crystal  space group  method  remark  average volume per atom [Å³/atom]  experiment
HfPdSi  Pnma  DFT (PBEsol)  -  16  volume 16.05 Å³/atom (diffraction)
HfNb2Al4  I4/mmm  BEEF-vdW  -  18  -
Mg2TiAu3  P4/mmm  DFT (PBEsol)  -  17  -
Sc2InS  R-3m  DFT (PBEsol)  -  20  -
MgZn3Te4  P3m1  DFT (PBEsol)  -  29  -
LiCa2Y3S6  C2/m  SG4  -  21  -
Y4Os2Ni2SiGe7  Cm  HSE06 hybrid DFT  doubtful: this method may have relaxed the cell to another structure than the given one  18  -
HgZn3S4  Amm2  PET-MAD-S 1.6+D3(BJ) (machine-learned potential)  -  21  -
RbBe4As2P  C2/m  DFT (PBEsol)  -  17  -
K4Pd2H6BrCl  Imm2  HSE06 hybrid DFT  -  20  -
CN  Pnnm  PET-MAD-S 1.6 (machine-learned potential)  -  6  -
In2Ge2O7  Fd-3m  DFT (PBEsol)  -  11  In2Ge2O7 (C2/m): volume 12.73 Å³/atom (300 K, diffraction)
NbSiSe  P4/nmm  rVV10  -  19  -
Mg2Pt2ZnIn  P-4m2  DFT (PBEsol)  -  20  -
Ba3Sr3Bi2SbCl3  Cm  PET-MAD-S 1.6 (machine-learned potential)  -  38  -
rutile-type ZrO2  -  MACE-MPA-0 (machine-learned potential)  -  13  ZrO2 (P21/c): volume 11.88 Å³/atom (diffraction)